{"compound": "cubic HfIrCuAl", "space_group": "F-43m, cubic", "method": "DFT-r2SCAN", "formation enthalpy [eV atom⁻¹]": -0.72}
{"compound": "trigonal Sn3Ge8Pb", "space_group": "P3m1, trigonal", "system": "-1.5% (11-20) biaxial strain", "method": "r2SCAN+rVV10", "strain energy [meV per atom]": 5.153, "mean in-plane stress σ∥ (positive = tensile) [GPa]": -2.080}
{"compound": "rhombohedral CsClF6", "space_group": "R-3m, rhombohedral", "system": "uniaxially strained by +2% along [11-20], zero transverse strain", "method": "r2SCAN+rVV10", "strain energy [meV per atom]": 0.557, "uniaxial stress (tension positive) [GPa]": 0.518}
{"compound": "wurtzite GaN", "space_group": "P63mc", "system": "+2.4% uniaxial strain along [11-20]", "method": "DD-r2SCANH", "calculated E_gap [eV]": 3.38, "measured": "unstrained GaN (wurtzite, P63mc): band gap = 3.4 eV (optical)"}
{"compound": "trigonal Ti2N", "space_group": "P-3m1, trigonal", "method": "RPA@r2SCAN", "formation enthalpy [eV atom⁻¹]": -1.29, "measured": "Ti2N (P42/mnm): formation enthalpy = -397.4 kJ/mol (handbook value quoted as experimental)"}
{"compound": "hexagonal Ni3In2Au", "space_group": "P6/mmm, hexagonal", "method": "MACE-MPA-0 (machine-learned potential)", "formation enthalpy [eV atom⁻¹]": -0.05}
{"compound": "tetragonal MnFeAl", "space_group": "P4/nmm, tetragonal", "method": "PET-OMat-S (machine-learned potential)", "remark": "without LO-TO splitting", "highest-frequency Γ mode without LO–TO splitting [1/cm]": 347}
{"compound": "CeCuGe", "space_group": "P63/mmc", "system": "-0.8% biaxial strain in the (0001) plane", "method": "AM05", "magnetic moment [μB/atom]": 0.31, "measured": "unstrained CeCuGe (P63/mmc): saturation moment per atom = 0.4 μB (powder, 4.2 K, magnetization to 35 T extrapolated to zero field)"}
{"compound": "orthorhombic MgCdZn4Se2Te4", "space_group": "C222, orthorhombic", "method": "HSE12", "effective mass of electrons [m_e]": 0.14}
{"compound": "Cd2Hg2Se3Te", "space_group": "P3m1", "method": "TASK", "effective mass of electrons [m_e]": 0.05}
{"compound": "cubic Be3ZnSe4", "space_group": "P-43m, cubic", "system": "under 7.5 GPa", "method": "vdW-DF3-opt1", "calculated E_gap [eV]": 2.52}
{"compound": "trigonal Ge2Si", "space_group": "P3m1, trigonal", "system": "-1.5% (0001) biaxial strain", "method": "DFT-HSE06", "calculated lowest direct band-gap energy E_dir [eV]": 1.728}
{"compound": "tetragonal AgGa3As2Se2", "space_group": "P-4m2, tetragonal", "system": "+2.4% (110) biaxial strain", "method": "DFT-HSE06", "lattice strain perpendicular to the (110) planes [%]": -2.561}
{"compound": "CsRbK4Te2H2", "space_group": "I4/mmm", "method": "PET-MAD-S 1.6 (machine-learned potential)", "remark": "doubtful: the cell and its end members may not have kept one structure", "formation energy referenced to the P4/mmm phases of RbK2TeH and CsK2TeH [meV per atom]": -0.463}
{"compound": "trigonal Cd3Zn3S2Se4", "space_group": "P3m1, trigonal", "method": "vdW-DF3-opt1", "calculated lowest direct band-gap energy E_dir [eV]": 0.716}
{"compound": "Sn5C", "space_group": "P3m1", "method": "DFT-HSE06", "D(E) averaged from about 0.2 eV below to about 0.2 eV above EF [states/eV per atom]": 0.154}
{"compound": "monoclinic ordered Sr0.5Ba0.5O2", "space_group": "C2/m, monoclinic", "method": "PET-MAD-S 1.6 (machine-learned potential)", "average volume per atom [Å3/atom]": 15.2}
{"compound": "LiLa2CuO2Se2", "space_group": "P-4m2", "method": "PBEsol+D3(BJ)", "elastic-constant Debye temperature TD [K]": 360.9}
{"compound": "As4TeSe3Cl4", "space_group": "P1", "method": "PET-OMat-S+D3(BJ) (machine-learned potential)", "formation enthalpy [eV atom⁻¹]": -0.47}
{"compound": "CuSi2P3", "space_group": "Imm2", "system": "at 3 GPa", "method": "DFT-r2SCAN", "largest Cu–ligand distance in the first coordination shell [Å]": 2.240, "volume strain εV [%]": -2.620}
{"compound": "trigonal AlGa3N2P2", "space_group": "P3m1, trigonal", "method": "DFT-r2SCAN", "density ρ [g/cm³]": 4.333, "average nearest-neighbor distance ⟨dNN⟩ [Å]": 2.083, "cell parameter a [Å]": 3.521, "unit cell dimension c [Å]": 11.64, "average distance from the P site to its 4 nearest neighbors [Å]": 2.280}
{"compound": "orthorhombic Eu2Rh4AsP3", "space_group": "Amm2, orthorhombic", "method": "DFT-HSE06", "remark": "doubtful: the cell isn't fully relaxed", "formation enthalpy [eV atom⁻¹]": -1.07}
{"compound": "GaAlSSe2", "space_group": "Cc", "method": "DFT-PBEsol", "average volume per atom [Å3/atom]": 23.5}
{"compound": "tetragonal BaCoCuP2", "space_group": "I-4m2, tetragonal", "method": "DFT-r2SCAN", "D(E) averaged from about 0.2 eV below to about 0.2 eV above EF [states/eV per atom]": 0.734}